PBEsol gives a (110) film of Ca2Pd3 (about 9 Å thick, with Ba for the outermost Ca) a theoretical E<sub>gap</sub> of 0.00 eV.
HISS predicts that IrNaK<sub>2</sub>H<sub>6</sub> [Fm-3m, cubic] has a theoretical E<sub>gap</sub> of 4.55 eV.
vdW-DF3-opt1 gives the (101) W<sub>4</sub>VNb<sub>5</sub> surface [P4/mmm, tetragonal] (film thickness 9.4 Å) a theoretical E<sub>gap</sub> of 0.00 eV.
revTPSS predicts that CrSb3SeS7 [R3m] has a theoretical E<sub>gap</sub> of 0.00 eV.
HSE06 predicts that Al<sub>4</sub>PtNiIr<sub>4</sub>Mn<sub>2</sub>Hf<sub>4</sub> [I-42m, tetragonal] has a theoretical E<sub>gap</sub> of 0.00 eV.
HSE06 predicts that Bi<sub>4</sub>Y<sub>3</sub>La<sub>5</sub>As<sub>2</sub>Te<sub>2</sub> [Cm, monoclinic] has a theoretical E<sub>gap</sub> of 0.00 eV.
HSE12 gives the (100) Zn<sub>2</sub>Rh<sub>5</sub>Ti surface [I4/mmm, tetragonal] (film thickness 5.9 Å) a theoretical E<sub>gap</sub> of 0.00 eV.
WC gives the (110) surface of Y2IrNi [Fm-3m] (11.9 Å film) a theoretical E<sub>gap</sub> of 0.00 eV.
LDA predicts that BiGaPt<sub>2</sub>Hf<sub>2</sub> [I-42d, tetragonal] has a theoretical E<sub>gap</sub> of 0.82 eV.
HSE06 predicts that RbAu2AsS4 [I222] has a theoretical E<sub>gap</sub> of 2.37 eV.
HSE06 predicts that the (110) ordered HgSe<sub>0.5</sub>Te<sub>0.5</sub> surface [Pmn2<sub>1</sub>, orthorhombic] (film thickness 4.0 Å) has a theoretical E<sub>gap</sub> of 2.55 eV.
MN12-SX gives MgZnSe2 [Pm] a theoretical E<sub>gap</sub> of 2.92 eV.
HSE06 gives the (100) GaCu<sub>2</sub>LaGe surface [P4/nmm, tetragonal] (film thickness 4.2 Å) a theoretical E<sub>gap</sub> of 0.00 eV.
PBEsol gives the (001) copper diphosphide surface [P2<sub>1</sub>/c, monoclinic] (film thickness 13.7 Å) (remark: doubtful: the gap is so narrow that the bands may be crossed or inverted) a theoretical E<sub>gap</sub> of 0.11 eV. Measurements on bulk CuP2 (P21/c) find a band gap of 1.51 eV (optical absorption edge at room temperature).
r2SCAN predicts that Ta<sub>2</sub>TiSi<sub>2</sub>Ge<sub>4</sub> [C2, monoclinic] has a theoretical E<sub>gap</sub> of 0.00 eV.
PBEsol gives the (100) Ag<sub>8</sub>Sb surface [I4/mmm, tetragonal] (film thickness 8.7 Å) a theoretical E<sub>gap</sub> of 0.00 eV.
LDA predicts that the (10-10) AgCo<sub>2</sub> surface [P-3m1, trigonal] (film thickness 9.1 Å) has a theoretical E<sub>gap</sub> of 0.00 eV.
HISS gives the (001) Nb<sub>2</sub>Ti<sub>3</sub>C<sub>4</sub> surface [C2/m, monoclinic] (film thickness 13.1 Å) a theoretical E<sub>gap</sub> of 0.00 eV.
RS-DDH predicts that ordered Sc<sub>0.1</sub>Ga<sub>0.1</sub>Al<sub>0.8</sub>N [Cm, monoclinic] has a theoretical E<sub>gap</sub> of 4.83 eV.
HSE06 predicts that the (100) Ga<sub>2</sub>Mg<sub>4</sub>Sr surface [Cmmm, orthorhombic] (film thickness 6.8 Å) has a theoretical E<sub>gap</sub> of 0.00 eV.
HSE12s predicts that the (001) anticotunnite lithium oxide surface (film thickness 5.8 Å) has a theoretical E<sub>gap</sub> of 3.76 eV. In experiments on bulk Li2O (Fm-3m), the optical gap is 6.6 eV (optical absorption).
HSEsol predicts that the (11-20) surface of TiHf2NbC4 [R3m] (6.4 Å film) has a theoretical E<sub>gap</sub> of 0.00 eV.
SOGGA gives Ru<sub>3</sub>NiSr<sub>2</sub>Ge<sub>4</sub> [C222, orthorhombic] a theoretical E<sub>gap</sub> of 0.00 eV.
HSE06 gives the (100) surface of La3Ni2Ge2 [Immm] (4.3 Å film) a theoretical E<sub>gap</sub> of 0.00 eV.